Compound & Space group & System & observed & Method & V/N [Å³/atom] \\
\hline
BrFe3O6Sr2 & Fmm2, #42 & - & - & r²SCAN & 18.8 \\
Ga3NiU & I4mm, #107 & - & - & r²SCAN & 17.5 \\
sodium niobate (NaNbO3) & Im-3, #204 & - & NaNbO3 (Pbcm): volume 11.92 Å³/atom (diffraction) & r²SCAN & 11.8 \\
face-centered cubic lithium & - & - & volume 21.35 Å³/atom (diffraction) & r²SCAN & 21.0 \\
Al8Ge3Sr14 & R-3, #148 & - & volume 33.15 Å³/atom (diffraction) & r²SCAN & 33.2 \\
TbFeSi2 & Cmcm & no spin & - & GGA-PBE & 16.6 \\
Sc2NiAl3 & P63/mmc & - & - & r²SCAN & 16.6 \\
PbThO3 & P4/nmm & - & - & r²SCANh & 17.2 \\
Tl2PbO2 & P-3m1 & - & - & r²SCAN+rVV10 & 20.7 \\
BaO12Rb4U3 & R-3m, #166 & - & - & r²SCAN+rVV10 & 17.4 \\
Bi2Mg5Pb & P-3m1, #164 & - & - & r²SCAN & 28.1 \\
FeBr2 & I-42d & - & FeBr2 (P-3m1): volume 25.63 Å³/atom (293 K, diffraction) & r²SCAN+U+rVV10 & 29.6 \\
B3Cu2S4 & P-3m1, #164 & - & - & GGA-PBE & 15.1 \\
Co6Fe3Ge3O16 & R3m, #160 & - & - & r²SCAN+U & 10.5 \\
H6Na2PdPt & Fm-3m, #225 & - & - & HSE06 & 9.5 \\
RbLiFeTe2 & I-4m2 & - & - & r²SCAN & 29.9 \\
HfNi4Pt & F-43m, #216 & - & - & r²SCAN & 12.6 \\
Ba2OBr2 & Ibam & - & - & r²SCAN+rVV10 & 30.9 \\
CrSeI & F-43m & - & - & GGA-PBE & 28.1 \\
RuSm & Pnma, #62 & - & - & GGA-PBE & 24.4 \\
Br6N3P3 & Cm, #8 & - & Br6N3P3 (Pnma): volume 26.67 Å³/atom (diffraction) & r²SCAN+D4 & 27.1 \\
Rb3VO4 & I-43m & - & - & r²SCAN & 20.3 \\
Nb2C & P-3m1 & - & - & r²SCAN+rVV10 & 14.0 \\
RbRh2Te6V & P-31m, #162 & - & - & r²SCAN+rVV10 & 32.9 \\